Calculated properties

crystal  space group  system  measured  functional  remark  result
Sc2S2Te  Immm  -  -  TM  -  ΔE_f -1.76 eV atom⁻¹
A15 Ti3Ir  -  +2.25% uniaxial strain along [110]  unstrained Ti3Ir (Pm-3n): volume 15.64 Å³/atom (diffraction)  DFT (r2SCAN)  -  mean atomic volume 15.7 Å³ per atom
Zn4SnSiO8  P3m1  -  -  DD-RSH-CAM  -  computed electronic band gap 4.54 eV
Al5MoRh4  P4/mmm  on the lattice of Ti5MoRh4  -  LDA (VWN)  -  D(E) averaged from about 0.2 eV below to about 0.2 eV above E_F 0.702 states/eV per atom; spin polarisation near the Fermi level 0.62 %; maximum local spin moment 0.216 μ_B
Cd4SSe2Te  P4/mmm  at 4.5 GPa  -  OFR2  -  D(E) averaged from about 0.2 eV below to about 0.2 eV above E_F 0.125 states/eV per atom
MgY2HfO6  R3  -  -  RPA@r2SCAN  doubtful: it includes the strain energy of another functional's geometry  ΔE_f -3.66 eV atom⁻¹
CsKMgPb  Amm2  -  -  PET-OMAD-S (machine-learned potential)  -  mean atomic volume 43.4 Å³ per atom
Ca8Zn6CdIn  Cmmm  -  -  PET-OMat-S (machine-learned potential)  -  ΔE_f -0.29 eV atom⁻¹
bcc SF6  Im-3m  at 2 GPa  SF6 (C2/m) at ambient pressure: volume 12.64 Å³/atom (diffraction)  r2SCAN+D3(BJ)  doubtful: two programs disagree under rev-vdW-DF2  mean atomic volume 12.0 Å³ per atom
KAgO2  Pmmm  -  -  LDA (VWN)  -  conduction-band effective mass 0.72 mₑ
URuSb2  P4/nmm  -  -  PET-OMat-S (machine-learned potential)  without LO-TO splitting  maximum zone-center phonon frequency (no LO-TO splitting) 193 1/cm
Ta2WMoCo8  P3m1  -  -  SevenNet-l3i5 (machine-learned potential)  without LO-TO splitting  maximum zone-center phonon frequency (no LO-TO splitting) 374 1/cm